Simulation summary

We ran PW91 on the (110) surface plane of Fe (Fm-3m) (8.4 Å film) (remark: doubtful) and found that its specific surface energy is 3.4 J/m2. Measurements on Fe (α (bcc), Im-3m) find a mean surface energy of 2.2 J/m².
We ran DFT (PBEsol) on Sn2GeSi7C2 (Cm) and found that its computed energy gap is 0.0 eV.
When BaSeS (Cc) is calculated with DFT (PBE), the transverse sound velocity v_t of the polycrystalline aggregate is 1.692 km s⁻¹ and the Debye temperature (elastic) is 177.9 K.
We ran HSE06 hybrid DFT on a two-dimensional structure of Sb2Te3 (R-3m) (1 layer) and found that its computed energy gap is 1.0 eV. In experiments on bulk Sb2Te3 (R-3m), the band gap is 0.28 eV.
When an arsenic substitutional on tin (AsSn) in ordered Sn0.25Ge0.75 (Fmm2) (1 in 8) is calculated with AM05 (remark: doubtful), the DOS within ~0.4 eV of E_F is 0.138 states/eV per atom.
When the (10-11) surface plane of Au4Ag (R-3m) (9.9 Å film) is calculated with DFT (PBEsol), the average distance from each atom to its closest neighbor is 2.808 Å, the separation of the film's two opposite outermost atomic planes is 9.091 Å and the minimum atomic pair distance r_min is 2.788 Å.
When a neutral Si vacancy (site 1 of 4) in SnSi4C5 (R3m) (40-atom cell) is calculated with DFT (PBEsol), the mean radial displacement of the defect's first coordination shell (positive outward) is 0.238 Å and the maximum displacement of a host atom from its unrelaxed position is 0.369 Å.
When In2TeSe (Cm) is calculated with PBE+D3(BJ), the length of lattice vector a is 21.68 Å, the unit cell dimension b is 4.185 Å, the c-axis length is 8.871 Å, the density ρ is 5.593 g cm⁻³, the average distance from each atom to its closest neighbor is 2.729 Å and the interaxial angle β in the conventional cell is 105.1 °.